{"compound": "3R-silver indium oxide", "method": "PBEsol", "computed direct band gap [eV]": 0.999, "lab value": "smallest direct gap 3.0 eV (3-layer polytype, powder, diffuse reflectance)"}
{"compound": "Al1 Ga1 In2 P4", "space_group": "Pmm2", "method": "PBE", "speed of sound (longitudinal, polycrystalline) [km/s]": 5.500, "transverse acoustic velocity vT in polycrystalline form [km/s]": 3.118, "elastic Debye temperature θD [K]": 360.4}
{"compound": "tin monoselenide (SnSe)", "system": "2D form, strained +2.4% along both in-plane axes", "method": "PBE", "average distance from each atom to its closest neighbor [Å]": 2.714, "thickness between the outermost atoms [Å]": 2.744, "distance from tin to the closest atom in its first coordination shell [Å]": 2.714, "distance from Sn to its farthest first-shell neighbor [Å]": 3.397}
{"compound": "Mg1 O2 Zn1", "space_group": "C2", "system": "under uniaxial strain of +1.5% in the [010] direction", "method": "PBEsol", "mean atomic volume [Å3/atom]": 11.9}
{"compound": "GaAlPAs", "space_group": "P3m1", "system": "-1% biaxial strain in the (0001) plane", "method": "GLLB-SC", "effective mass of electrons [m0]": 0.34}
{"compound": "Ba3 O9 Ti2 Zr1", "space_group": "P4/mmm", "method": "LAK", "remark": "doubtful: it includes the strain energy of another functional's geometry", "formation energy [eV/atom]": -3.50}
{"compound": "Cd1 Hg1 Te2", "space_group": "P-4m2", "method": "PET-OMat-S (machine-learned potential)", "remark": "without LO-TO splitting", "maximum zone-center phonon frequency (no LO-TO splitting) [cm^-1]": 133}
{"compound": "Ag5 Cu1 Sn2", "space_group": "Pmm2", "method": "PBEsol", "D(E) averaged from about 0.2 eV below to about 0.2 eV above EF [states/eV per atom]": 0.295}
{"compound": "Nb2 Pt1 S10 Sn2", "space_group": "Cm", "system": "shear strain of +3% between the [001] and [010] directions", "method": "PBE+D3(BJ)", "remark": "doubtful: the cells may differ in a second way, such as a distortion that only some of them made, so their differences needn't come from the stated change", "average distance from each atom to its closest neighbor [Å]": 2.415, "distance from S to its farthest first-shell neighbor [Å]": 2.754}
{"compound": "CdO", "system": "sheet", "method": "PBE", "WF [eV]": 4.34}
{"compound": "Nb1 Se3 Te1 W1", "space_group": "P3m1", "system": "+3% biaxial strain parallel to (0001), zero out-of-plane strain", "method": "r2SCAN+rVV10", "D(E) averaged from about 0.2 eV below to about 0.2 eV above EF [states/eV per atom]": 0.516}
{"compound": "Al1 Na5 S2 Se2", "space_group": "P21", "method": "PBEsol", "crystal density [g/cc]": 2.574, "average distance from each atom to its closest neighbor [Å]": 2.541, "lattice parameter a [Å]": 6.766, "unit cell dimension b [Å]": 8.887, "lattice parameter c [Å]": 7.810, "β (conventional cell) [°]": 90.24}
{"compound": "Ti4MoAl3", "space_group": "Cm", "method": "PBEsol", "formation energy [eV/atom]": -0.26}
{"compound": "Cl6 Cs2 Na1 Sb1", "space_group": "P4/mmm", "system": "ordered, space group P4/mmm, 67% unlike pairs", "method": "PBEsol", "computed energy gap [eV]": 1.06}
{"compound": "Mo1 Nb1 W2", "space_group": "Pmmm", "system": "shear strain of +3.38% between the [100] and [001] directions", "method": "PBEsol", "D(E) averaged from about 0.2 eV below to about 0.2 eV above EF [states/eV per atom]": 0.425, "average electron speed at the Fermi level [10⁵ m/s]": 7.647, "total energy per atom referenced to zero strain [meV atom⁻¹]": 5.340, "shear stress [GPa]": 3.380}
{"compound": "Co3 Ru3 Ta1 Ti1", "space_group": "P4mm", "system": "(001) in-plane biaxial strain of -2%", "method": "SCAN", "D(E) averaged from about 0.2 eV below to about 0.2 eV above EF [states/eV per atom]": 1.086}